{"compound": "monoclinic La₂CuP₂O", "space_group": "No. 12", "method": "MACE-MPA-0 (machine-learned potential)", "average volume per atom [Å3/atom]": 20.0}
{"compound": "tetragonal Ni₂B", "space_group": "No. 140", "system": "-0.5% [001] uniaxial strain", "method": "AM05", "average volume per atom [Å3/atom]": 8.5, "expt.": "unstrained Ni2B (I4/mcm): volume 8.82 Å³/atom (diffraction)"}
{"compound": "CS2", "space_group": "R-3c", "system": "at 1 GPa", "method": "r2SCAN+D3(BJ)", "average volume per atom [Å3/atom]": 23.5}
{"compound": "tetragonal Cr₈Ir", "space_group": "No. 139", "system": "+1.5% [001] uniaxial strain", "method": "DFT-PBEsol", "average volume per atom [Å3/atom]": 11.6}
{"compound": "Mn3Ga2Si", "space_group": "Cmmm", "method": "r2SCAN+rVV10", "average volume per atom [Å3/atom]": 12.7}
{"compound": "orthorhombic PtAg₃Cu₄", "space_group": "No. 25", "system": "biaxially strained by +0.5% in the (100) plane", "method": "DFT-PBEsol", "average volume per atom [Å3/atom]": 13.9}
{"compound": "thortveitite-type Lu₂Si₂O₇", "method": "r2SCAN+D3(BJ)-ATM", "average volume per atom [Å3/atom]": 12.5, "expt.": "volume 12.51 Å³/atom (293 K, diffraction)"}
{"compound": "orthorhombic Hf₄Ru₃Co", "space_group": "No. 47", "system": "biaxially strained by -1% in the (001) plane", "method": "PET-OMat-S (machine-learned potential)", "average volume per atom [Å3/atom]": 16.6}
{"compound": "orthorhombic SrCd₂Hg₆", "space_group": "No. 71", "method": "DFT-r2SCAN", "average volume per atom [Å3/atom]": 26.0}
{"compound": "tetragonal U₃Si", "system": "biaxially strained by +1.6% in the (100) plane", "method": "PET-OMat-S (machine-learned potential)", "average volume per atom [Å3/atom]": 19.5, "expt.": "unstrained U3Si (I4/mcm): volume 19.77 Å³/atom (diffraction)"}
{"compound": "monoclinic Pb₆S₅", "space_group": "No. 12", "method": "DFT-PBEsol", "average volume per atom [Å3/atom]": 26.7}
{"compound": "AlBN2", "space_group": "R3m", "method": "DFT-r2SCAN", "average volume per atom [Å3/atom]": 8.2}
{"compound": "orthorhombic Cu₃Ag", "space_group": "No. 25", "method": "WC", "average volume per atom [Å3/atom]": 12.9}
{"compound": "rhombohedral TiSHCl", "space_group": "No. 160", "method": "DFT (LDA)", "average volume per atom [Å3/atom]": 13.8}
{"compound": "PtPd2Al", "space_group": "Fmmm", "system": "+1% uniaxial strain along [100]", "method": "EAM (force field)", "remark": "doubtful", "average volume per atom [Å3/atom]": 14.9}
{"compound": "rhombohedral NaHF₂", "space_group": "No. 166", "method": "DFT (LDA)", "average volume per atom [Å3/atom]": 10.9, "expt.": "volume 11.98 Å³/atom (diffraction)"}
{"compound": "CrMn3S6", "space_group": "R-3", "method": "DFT-PBEsol", "average volume per atom [Å3/atom]": 14.9}
{"compound": "rocksalt YSe", "space_group": "No. 225", "method": "BLYP", "average volume per atom [Å3/atom]": 25.3, "expt.": "volume 23.19 Å³/atom (diffraction)"}
{"compound": "Sn3Ge3STe5", "space_group": "Cm", "method": "DFT-r2SCAN", "average volume per atom [Å3/atom]": 29.7}
{"compound": "tetragonal Pt₄CuZn₃", "space_group": "No. 139", "system": "biaxially strained by -1.5% in the (110) plane", "method": "DFT-r2SCAN", "average volume per atom [Å3/atom]": 13.8}
{"compound": "kesterite Cu₂ZnSnSe₄", "space_group": "No. 82", "system": "biaxially strained by +2.25% in the (110) plane", "method": "DFT-PBEsol", "average volume per atom [Å3/atom]": 23.3, "expt.": "unstrained Cu2ZnSnSe4 (I-42m): volume 22.93 Å³/atom (diffraction)"}
{"compound": "Cu2SrSnSe4", "space_group": "I-42m", "method": "MS1", "remark": "doubtful: it relaxed to a cell whose proportions differ from the given one's by over 8%", "average volume per atom [Å3/atom]": 26.1}
{"compound": "tetragonal Fe₅Pt₃", "space_group": "No. 119", "method": "MACE-MPA-0 (machine-learned potential)", "average volume per atom [Å3/atom]": 13.6}
{"compound": "tetragonal GaIn₂AlN₄", "space_group": "No. 123", "method": "SevenNet-l3i5 (machine-learned potential)", "average volume per atom [Å3/atom]": 11.4}